H5NBr2 (space group Imm2), on the lattice of H5NCl2 / HSE06+D3 / mean distance to the nearest neighbour: 1.260 Å / mean distance from the Br site to its first shell of neighbours: 1.723 Å
cesium potassium thallium chloride CsK$_{2}$TlCl$_{4}$ (space group P2/m) / HSE06 / calculated smallest direct gap: 5.196 eV
InGa3PSb3 (space group P3m1), -2% uniaxial strain along [1-100] / PBEsol+D3(BJ) / density of states within about 0.2 eV of the Fermi level: 0.083 states/eV per atom
cobalt nickel germanide CoNiGe$_{4}$ (space group R$\bar{3}$m), at a pressure of 2.5 GPa / MACE-MPA-0 (machine-learned potential) (remark: without LO-TO splitting) / top optical phonon: 224 cm⁻¹
L12 CoPt$_{3}$, (001)-plane biaxial strain: -3% / PBEsol / lowest optical phonon at the zone centre (negative if imaginary): 108.8 cm⁻¹
Zr-In-Al compound Zr$_{4}$InAl (space group P$\bar{6}$m2) / r²SCAN+SOC / volume: 21.5 Å³ per atom
Mg-Ir-Ag compound Mg$_{6}$IrAg$_{2}$ (space group P$\bar{3}$m1), with the lattice vectors of Mg$_{6}$IrRh$_{2}$ / WC / calculated band gap: 0.00 eV
Ga$_{4}$AlInN$_{2}$As$_{4}$ (space group P1) / SOGGA11 / density of states within about 0.4 eV of the Fermi level: 0.077 states/eV per atom / energy of mixing from Ga2AlNAs2 and Ga2InNAs2 in the Cm structure: 8.002 meV/atom
La-Ni-Al compound LaNiAl$_{3}$ (space group I4mm) / SOGGA / energy of formation: -0.52 eV per atom
cadmium scandium zirconium oxide CdSc$_{2}$ZrO (space group P4/mmm) / LDA / elastic constant C33: 274.6 GPa / elastic constant C44: 69.99 GPa / Poisson's ratio (Hill average): 0.247 / longitudinal speed of sound in a polycrystal: 6.180 km/s / transverse speed of sound in a polycrystal: 3.582 km/s / elastic Debye temperature: 464.2 K
C54 TiSi2 (space group Fddd), +2% biaxial strain in the (010) plane, other dimensions held / HISS / calculated band gap: 0.00 eV [observed: unstrained TiSi2 (Fddd): band gap 0 eV (a metal, no gap)]
LaNi$_{2}$PO (space group Cmcm) / AM05 / density of states within about 0.2 eV of the Fermi level: 0.469 states/eV per atom
Mg-Ag-Al compound MgAgAl (space group Imma) / HSE06 / density of states within about 0.4 eV of the Fermi level: 0.226 states/eV per atom / highest zone-centre vibration of the computed cell: 397.4 cm⁻¹
LiThNSe (space group R$\bar{3}$m), applied [11$\bar{2}$0]–[1$\bar{1}$00] shear of +6.75% / PBE0-1/3 / calculated smallest direct gap: 4.129 eV / energy relative to the unstrained cell: 12.51 meV/atom / shear stress: 3.134 GPa
moissanite-6H (carborundum), (11$\bar{2}$0)-plane biaxial strain: +3% / SevenNet-0 (machine-learned potential) / volume: 11.0 Å³ per atom [observed: unstrained SiC (6-layer polytype, P63mc): volume 10.36 Å³/atom (diffraction)]
baddeleyite-type hafnium(IV) oxide, (010)-plane biaxial strain: -2% / r²SCAN / volume: 11.1 Å³ per atom [observed: unstrained HfO2 (P21/c): volume 11.53 Å³/atom (diffraction)]
Sr$_{3}$Hf$_{3}$Sb$_{2}$P$_{4}$ (space group P$\bar{1}$) / PET-MAD-S 1.6 (machine-learned potential) (remark: without LO-TO splitting) / top optical phonon: 321 cm⁻¹
Rb2Cd2F4BrCl (space group I4mm) / PET-MAD-S 1.6 (machine-learned potential) / energy of formation: -2.34 eV per atom
zirconium titanium oxide Zr$_{3}$TiO (space group Pm$\bar{3}$m) / HSE06 / bulk modulus: 142 GPa
thallium iodate (space group R3m) / HSE06 / volume: 19.5 Å³ per atom
LiBiSSe (space group R3m) / PBEsol / shear modulus (Hill average): 25.32 GPa / Young's modulus (Hill average): 63.62 GPa / elastic constant C11: 89.45 GPa / elastic constant C12: 29.64 GPa / elastic constant C13: 24.67 GPa
Hf$_{3}$ZrTi$_{2}$Au$_{3}$Cu$_{3}$ (space group Cmm2), +1.2% strain applied along the [001] axis / r²SCAN / density of states within about 0.4 eV of the Fermi level: 0.518 states/eV per atom / energy relative to the unstrained cell: 0.915 meV/atom / uniaxial stress, positive in tension: 1.421 GPa
Ir-Au compound Ir$_{3}$Au (space group R$\bar{3}$m) / MACE-MPA-0 (machine-learned potential) / volume: 15.1 Å³ per atom
Ru-Cu-Al compound Ru$_{4}$CuAl$_{5}$ (space group P$\bar{6}$m2) / r²SCAN / density: 7.250 g/cm³ / mean distance to the nearest neighbour: 2.543 Å / lattice constant a: 2.863 Å / lattice constant c: 19.45 Å / mean distance from the Ru site to its 12 nearest neighbours: 2.703 Å